1. Ti6Fe7Al16(111) in Fm-3m, No. 225: r2SCAN meta-GGA surface energy 1.9 J/m2
2. SrLaAlTaO5N(110) in Imm2, No. 44: r2SCAN meta-GGA (remark: may be polar) surface energy 1.6 J/m2
3. MgHf3O in Pm-3m, No. 221: r2SCAN+rVV10 bulk modulus 134 GPa
4. Zn2SbI in I-42d: r2SCAN+rVV10 net magnetic moment 0.0 μB/atom
5. rhombohedral perovskite cesium germanium chloride: r2SCAN+rVV10 net magnetic moment 0.0 μB/atom
6. Sm2Ti2O7 (samarium dititanate) in P21, No. 4: r2SCAN meta-GGA bulk modulus 166 GPa; vs experiment: Sm2Ti2O7 (pyrochlore, Fd-3m): bulk modulus 185.4 GPa (single crystal, single-crystal high-pressure XRD)
7. ZnRe2N4 in P63/mmc, No. 194: r2SCAN meta-GGA bulk modulus 220 GPa
8. Sn3Sb2Te3 in Pmn21, No. 31: r2SCAN+rVV10 net magnetic moment 0.0 μB/atom
9. MnOs2 in Cmcm, No. 63: r2SCAN meta-GGA net magnetic moment 0.0 μB/atom
10. KSrCa3Co8GaGe7 in I4mm: r2SCAN+rVV10 bulk modulus 40 GPa
11. Na2Cr2O7 in P-1, (021) surface, no spin: r2SCAN meta-GGA surface energy 0.2 J/m2
12. PdCd15Ge8Si8P32 in I-4, (102) surface: r2SCAN meta-GGA surface energy 0.8 J/m2
13. EuHg7Zn8Se8S8 in R3m: HSEsol net magnetic moment 0.2 μB/atom
14. Mn2FeGaAl2 in P4/mmm, No. 123: r2SCAN meta-GGA density 5.88 g/cm³, energy above competing phases 19 meV/atom, cohesive energy 3.78 eV/atom, states at Fermi level 0.56 per eV per atom
15. Ca9In2O12 in Cmcm, No. 63: r2SCAN meta-GGA bulk modulus 122 GPa
16. Pb8Mo7O28(AsO4) in P-4, No. 81: r2SCAN meta-GGA formation energy -1.9 eV/atom
17. Li2MnFeO4 in Imma, No. 74: r2SCAN+U (remark: the magnetic order is undecided) largest atomic moment 3.97 μB, magnetisation 0.80 T, lead of parallel spins over the best other order -25 meV per magnetic atom
18. Gd2V2O2Se3 in R-3m: HSE06 hybrid DFT calculated least direct gap 2.87 eV, calculated band gap with spin-orbit coupling 2.59 eV
19. La6ReO12 in R-3: r2SCAN meta-GGA volume 16 Å³/atom
20. 4H-silicon carbide: G0W0@r2SCAN calculated band gap by G0W0 3.47 eV; vs experiment: band gap 3.2 eV (4H, indirect)
21. Mn2ZrO6 in Pbcn, No. 60: HSE06 hybrid DFT calculated band gap 3.1 eV
22. Sc3As2S(103) in Immm, No. 71: r2SCAN meta-GGA work function 3.4 eV
23. Rb2AlBO4(110) in F-43m, No. 216: r2SCAN meta-GGA ionization energy 3.3 eV
24. GaTe in Cmc21: HSE06 hybrid DFT calculated least direct gap 1.96 eV; vs experiment: GaTe (P63/mmc): smallest direct gap 1.45 eV (film, optical transmission)